Simulation summary

Crystal, Symmetry, observed, Theory, Formation energy [eV per atom]
LiCuGa2S4, I-4, -, DFT-r2SCAN, -0.95
La₅Te₇, C2/m, -, DFT-r2SCAN, -1.85
Zn4Se3S, R3m, -, DFT-r2SCAN, -0.87
CaMn₂P₂, P3̄m1, -, DFT-r2SCAN, -0.99
Ti2CS, P63/mmc, -, DFT-r2SCAN, -1.43
CdAl₄O₇, C2/c, -, DFT-r2SCAN, -2.95
Cd₂AuGaSe₄, Cm, -, r²SCAN+rVV10, -0.49
SrNiSi3, I4mm, -, DFT-PBEsol, -0.54
BaMn₂CmO₆, P4/mmm, -, r²SCAN+U, -2.68
In₃Te₂Se₂, R3̄m, -, r²SCAN+rVV10, -0.50
ordered W₀.₂₅Mo₀.₇₅, Fm3̄m, -, DFT-r2SCAN, -0.01
LaNiGe₂, Cmcm, -, DFT-r2SCAN, -0.81
Dy₂O₂Te, I4/mmm, -, DFT-HSE06, -3.15
TlCu₂O₂, Imma, -, DFT-r2SCAN, -0.67
Gd₃FeO₆, Cmc2₁, -, DFT-r2SCAN, -3.24
sudburyite (PdSb), -, -, DFT-PBEsol, -0.46
Th₅BS₄, I4/m, -, DFT-r2SCAN, -1.74
TmIrSn, P6̄2m, -, DFT-r2SCAN, -0.94
BaSrO2, R-3m, -, vdW-DF3-opt2, -2.85
LiCaN, Pnma, "formation enthalpy = -217 kJ/mol (powder, high-temperature oxide melt drop solution calorimetry)", optB86b-vdW, -0.80
Co3Ni, Pm-3m, -, DFT-r2SCAN, -0.01
Ag₂HgGeO₄, Fmm2, -, DFT-r2SCAN, -0.75
Cs₃YF₆, I4/mmm, -, rev-vdW-DF2, -3.37
Tl₂Cu₂SnS₄, Ibam, -, r²SCANh, -0.45
Hg2P3Cl, C2/c, -, r²SCAN+rVV10, -0.31
Rb₂Tl₁₂Te₇, P3̄, -, DFT-HSE06, -0.45
microcline (KAlSi₃O₈), -, "formation enthalpy = -3971 kJ/mol, or -3.1662 eV/atom (maximum microcline, 298 K)", DFT-HSE06, -2.94
ordered Mg₀.₇₅Cd₀.₂₅Te, P4̄3m, -, r²SCAN+rVV10, -0.90
Mg₅CdO₆, C2/m, -, DFT-r2SCAN, -2.63
ZrAuIn, F-43m, -, r²SCAN+rVV10, -0.60
LiCrGeO₄, P4₁22, -, DFT-r2SCAN, -2.21
Ga₃O₃N, R3̄m, -, DFT-r2SCAN, -1.63